DFT results

## ordered Sn0.25Si0.75C (P-43m, No. 215), pressurized to 12 GPa
GFN1-xTB (tight binding) results
V/N: 11.1 Å³/atom

## HfO2 (hafnium(IV) oxide) (C2/m, No. 12), (100) in-plane biaxial strain of +0.8%
GLLB-SC results
calculated direct band gap: 8.317 eV
experiment: unstrained HfO2 (monoclinic, P21/c): smallest direct gap 5.61 eV (powder, 300 K, diffuse reflectance)

## PtIrGeSi (Pm, No. 6)
SevenNet-l3i5 (machine-learned potential) results
lowest ω_opt(Γ) (< 0 if imaginary): 35.27 cm⁻¹

## VAu7 (Fm-3m, No. 225)
PET-OMat-S (machine-learned potential) results
lowest ω_opt(Γ) (< 0 if imaginary): 43.91 cm⁻¹

## IrCo3Si4 (R3, No. 146), (0001) in-plane biaxial strain of -3%
MACE-MPA-0 (machine-learned potential) results
lowest ω_opt(Γ) (< 0 if imaginary): 140.9 cm⁻¹

## HfIr3Rh3As4 (Amm2, No. 38), (100) in-plane biaxial strain of +2%
r²SCAN results
calculated band gap E_g: 0.00 eV

## Pd2AuIn2 (P3m1)
PET-OMat-S (machine-learned potential) results
G_H: 21.66 GPa
VRH Young's modulus: 60.29 GPa
elastic stiffness coefficient c11: 121.7 GPa
elastic stiffness coefficient c12: 78.99 GPa
elastic stiffness coefficient c13: 67.52 GPa
elastic stiffness coefficient c33: 171.6 GPa

## MoSn2S6 (C2/m, No. 12), uniaxial strain ∥ [100]: +2%
r²SCAN+rVV10 results
net spin moment: 0.17 Bohr magnetons per atom